Computed values

InNi4Ga3 [R-3m] by r2SCAN-L -> near-Fermi-level density of states (DOS, window half-width ≈ 0.2 eV) 0.445 states/eV per atom
Ag1 Pt5 [#189] by optB88-vdW -> E_form 0.1 eV per atom
tetradymite-type Bi2Se2Te by LDA -> cell volume per atom 29 A^3/atom [measured: volume 29.43 Å³/atom (diffraction)]
Al4 Co5 Mo2 Ni1 [#139] by EAM (force field) (remark: doubtful: it relaxed to a cell whose proportions differ from the given one's by over 8%) -> bulk modulus B 110 GPa